First-principles data

With DFT (LDA), we obtain for CsNaMoCl6 (P312, no. 149) ((0001) in-plane biaxial strain of +2.4%) a magnetic moment per atom of 0.22 μB per atom. Calculations on Mg5HgO6 (P-3m1, no. 164) with DFT (LDA) (remark: doubtful: it includes the strain energy of another functional's geometry) yield a formation energy from the elements of -2.40 eV atom⁻¹. Calculations on LiGaGeSeS3 (P1) with DFT (PBEsol) yield a lowest optical-branch frequency at the BZ center (negative for an imaginary mode) of 80.01 cm^-1, an average ε∞ of 5.778 and an isotropically averaged refractive index n(λ → ∞) of 2.404. With DFT (r2SCAN), we obtain for Hf2SnTe3H6 (Cm, no. 8) an electronic DOS in a window of about ±0.4 eV centered on the Fermi energy of 0.335 states/eV per atom. With DFT (PBEsol), we obtain for BaGa2PbO6 (R-3, no. 148) a formation energy from the elements of -1.83 eV atom⁻¹. In experiments on TaPt2 (Cmcm), the volume is 15.90 Å³/atom (diffraction). With HISS+SOC, we obtain for TaPt2 (I4/mmm, no. 139) an atomic volume of 15.9 Å^3/atom. With mBJ, we obtain for Cd2Zn4S3Se3 (P3m1, no. 156) ((10-10) in-plane biaxial strain of +0.5%) a theoretical lowest direct band-gap energy E_dir of 2.058 eV. With DFT (r2SCAN), we obtain for Zr2GaSb3 (P-4m2, no. 115) (under +3.6% shear between [100] and [001]) a theoretical E_gap of 0.00 eV. With DFT (LDA), we obtain for TaPtTl (F-43m, no. 216) (remark: doubtful) a reciprocal of the direction-averaged inverse hole effective mass of 0.223 m_e. Calculations on CsCa2InCl6 (R3, no. 146) with MACE-MPA-0 (machine-learned potential) yield a lowest optical-branch frequency at the BZ center (negative for an imaginary mode) of 32.79 cm^-1. Calculations on K4H2ClBr (P2/m, no. 10) (under biaxial strain of +3% in the (001) plane, other dimensions fixed) with PBEsol+D3 (remark: without LO-TO splitting) yield a highest phonon wavenumber at q = 0 (without LO–TO splitting) of 571 cm^-1. Calculations on MgHgO2 (R-3m, no. 166) with DFT (PBEsol) (remark: without LO-TO splitting) yield a highest phonon wavenumber at q = 0 (without LO–TO splitting) of 669 cm^-1. With DFT (r2SCAN), we obtain for pyrochlore lutetium titanate (under biaxial strain of +1% in the (001) plane, other dimensions fixed) (remark: without LO-TO splitting) a highest phonon wavenumber at q = 0 (without LO–TO splitting) of 787 cm^-1. With PET-OMAD-S (machine-learned potential), we obtain for CdSiF6 (Fm-3m, no. 225) (P = 16 GPa) an atomic volume of 13.1 Å^3/atom. With DFT (r2SCAN), we obtain for BeMg4S3Te2 (R3m, no. 160) a reciprocal of the direction-averaged inverse hole effective mass of 0.522 m_e. With MACE-MPA-0 (machine-learned potential), we obtain for BaAu2SnTe2Se2 (C2, no. 5) an atomic volume of 33.7 Å^3/atom. With r2SCAN+rVV10, we obtain for Rb2MoF4Br2 (I4/mmm, no. 139) an atomic volume of 22.6 Å^3/atom. With MACE-MPA-0 (machine-learned potential), we obtain for SnSi2O6 (C2, no. 5) a SiO2–SnO2 mixing energy (P3221 endmembers as reference) of 5.022 meV per atom. Experiment gives unstrained KLaS2 (R-3m) a volume of 28.79 Å³/atom (300 K, diffraction). With PBEsol+D3, we obtain for potassium lanthanum sulfide (R-3m, no. 166) (uniaxial strain ε = +3% along [1-100]) an atomic volume of 28.3 Å^3/atom. With hybrid DFT (HSE06), we obtain for Ba3Bi2 (P-3m1) (remark: without LO-TO splitting) a highest phonon wavenumber at q = 0 (without LO–TO splitting) of 94 cm^-1. With TPSS, we obtain for SrMg2Y (Fm-3m) an atomic volume of 31.2 Å^3/atom. Calculations on BaPb2S3 (Immm, no. 71) with r2SCAN+rVV10+SOC (remark: doubtful: it includes the strain energy of another functional's geometry) yield a formation energy from the elements of -1.23 eV atom⁻¹. Calculations on Fe2RuZn3 (P4/mmm, no. 123) with SevenNet-l3i5 (machine-learned potential) (remark: doubtful: it relaxed to a cell whose proportions differ from the given one's by over 8%) yield a formation energy from the elements of 0.09 eV atom⁻¹. Calculations on In2Ga2AlSb5 (I-4m2, no. 119) with SCAN0 yield a theoretical lowest direct band-gap energy E_dir of 1.164 eV. With DD-r2SCANH, we obtain for LiSc2NbO6 (R3, no. 146) a theoretical E_gap of 6.35 eV. Calculations on ZnTiF6 (Fm-3m) with PBEsol+U yield a B0 of 105 GPa. With r2SCAN+D3(BJ)-ATM, we obtain for CsRbLi2Hg2Se4 (Cmm2, no. 35) (cell parameters taken from CsRbLi2Hg2Te4) an average ε∞ of 3.856 and an isotropically averaged refractive index n(λ → ∞) of 1.964. Calculations on SnGe8Si3 (P3m1, no. 156) with GFN1-xTB (tight binding) yield an atomic volume of 24.4 Å^3/atom. With r2SCAN+rVV10, we obtain for Hf2Ti2Se3S5 (P1, no. 1) a formation energy from the elements of -1.61 eV atom⁻¹. Experimentally, MgCu2O3 (Pmmn) has a band gap of 1.0 eV. With PBEsol+DMFT, we obtain for MgCu2O3 (Pmmn, no. 59) a theoretical E_gap of 2.46 eV. With r2SCAN+SOC, we obtain for V4AlSnC2 (P-6m2) an electronic DOS in a window of about ±0.2 eV centered on the Fermi energy of 0.560 states/eV per atom. With N12, we obtain for Sb2O2Se (I4/mmm, no. 139) (remark: without LO-TO splitting) a highest phonon wavenumber at q = 0 (without LO–TO splitting) of 407 cm^-1.